Calculated properties

DFT-HSE06 predicts that Y2Hf2O7 (space group Ama2) (remark: without LO-TO splitting) has a top optical phonon of 822 cm-1. DFT-HSE06 gives Y2WO6 (space group P212121) (remark: without LO-TO splitting) a top optical phonon of 864 cm-1. DFT-r2SCAN gives GaInO₃ (space group R3c) (remark: without LO-TO splitting) a top optical phonon of 657 cm-1. DFT-r2SCAN predicts that Mg₅Sr₇Si₈O₂₈ (space group P1) (remark: without LO-TO splitting) has a top optical phonon of 1084 cm-1. DFT-r2SCAN gives ZrHf₃O₈ (space group P4̄2m) (remark: without LO-TO splitting) a top optical phonon of 730 cm-1. DFT-r2SCAN gives NbLaO₄ (space group Cmc2₁) (remark: without LO-TO splitting) a top optical phonon of 804 cm-1. Experiment gives NbLaO4 (C2/c) a highest zone-centre phonon of 803 cm⁻¹ (at room temperature, by Raman spectroscopy, on a polycrystal). DFT-r2SCAN predicts that TaAcO₄ (space group Cmc2₁) (remark: without LO-TO splitting) has a top optical phonon of 814 cm-1. DFT-HSE06 gives NdTbGaAlO6 (space group P-1) (remark: without LO-TO splitting) a top optical phonon of 723 cm-1. r2SCAN+rVV10 predicts that In₂Te₂Se (space group Cc) (remark: without LO-TO splitting) has a top optical phonon of 223 cm-1.